Computed values

According to r2SCAN, Ta<sub>2</sub>WAl<sub>9</sub> (space group Fmmm) has a density of electronic states g(E) within roughly 0.4 eV on either side of the Fermi level of 0.258 states/eV per atom.
According to r2SCAN, In<sub>5</sub>P<sub>3</sub>As<sub>2</sub> (space group Cm) (uniaxially strained by +2.4% along [010], zero transverse strain) has a strain energy E<sub>s</sub> of 5.305 meV atom⁻¹ and a uniaxial tensile stress (negative in compression) of 2.590 GPa.
According to PBEsol, ThCr2Si2-type SrCo<sub>2</sub>P<sub>2</sub> has a density of electronic states g(E) within roughly 0.2 eV on either side of the Fermi level of 0.684 states/eV per atom, a spin polarization near E<sub>F</sub> of 28.39 % and a largest on-site spin moment of 0.392 μB.
At the PBE level, Cs<sub>2</sub>SrV<sub>4</sub>O<sub>12</sub> (space group P4/mmm) (at a pressure of 6 GPa) shows a calculated E<sub>g</sub> (direct) of 2.655 eV.
At the HSE06 level, TiSiC<sub>2</sub> (space group P6<sub>3</sub>mc) ((0001)-plane biaxial strain: +2%, cell clamped out of plane) shows a calculated band-gap energy of 1.9 eV.
According to PBEsol, Rb2LiMnF6 (space group Fm-3m) has a density of electronic states g(E) within roughly 0.2 eV on either side of the Fermi level of 0.453 states/eV per atom, a spin polarization near E<sub>F</sub> of 100 % and a largest on-site spin moment of 3.640 μB.
According to PBE+D3(BJ), AlBNSb (space group R3m) (remark: without LO-TO splitting) has a maximum zone-center phonon frequency (no LO-TO splitting) of 803 cm^-1.
At the PBEsol level, AgAuTe (space group Cmcm) (-3% uniaxial strain parallel to [001]) shows a strain energy E<sub>s</sub> of 1.681 meV atom⁻¹ and a uniaxial tensile stress (negative in compression) of -0.738 GPa.
According to PET-OMat-S (machine-learned potential), TaVMoO8 (space group Cm) (-1.5% biaxial strain in the (100) plane) has a strain energy E<sub>s</sub> of 4.471 meV atom⁻¹ and a mean in-plane normal stress in the tension-positive convention of -3.567 GPa.
At the LDA level, rutile magnesium fluoride (initial structure: rutile) (remark: without LO-TO splitting) shows a maximum zone-center phonon frequency (no LO-TO splitting) of 533 cm^-1. When it is measured, the highest zone-centre phonon is 511.2 cm⁻¹ (rutile, single crystal, 300 K, Raman spectroscopy).
At the PBEsol level, Pd<sub>2</sub>Ni<sub>2</sub>SiGe<sub>3</sub> (space group Pm) (+1% biaxial strain parallel to (001)) shows a volume per atom of 14 A^3/atom.
According to PBEsol, Ga3AlN4 (space group P3m1) has a CBM effective mass of 0.20 m₀.
According to rVV10, Zn5Ge3O8 (space group Cm) (on the lattice of Sn5Ge3O8) has a mean nearest-neighbor separation of 2.032 Å and a mean bond length between the Zn site and its 4 nearest neighbours of 2.017 Å.
According to r2SCAN+D3(BJ), W<sub>2</sub>SeTe<sub>3</sub> (space group Pm) (-1.5% uniaxial strain parallel to [010]) has a largest Se–ligand distance in the first coordination shell of 2.712 Å and a mean strain normal to the load axis of 0.485 %.
According to PBE+D3(BJ), WMoS<sub>4</sub> (space group P-6m2) (at a pressure of 4 GPa) has a relative volume change of -5.711 %.
At the LDA level, W2CSi (space group R-3m) shows a volume per atom of 12 A^3/atom.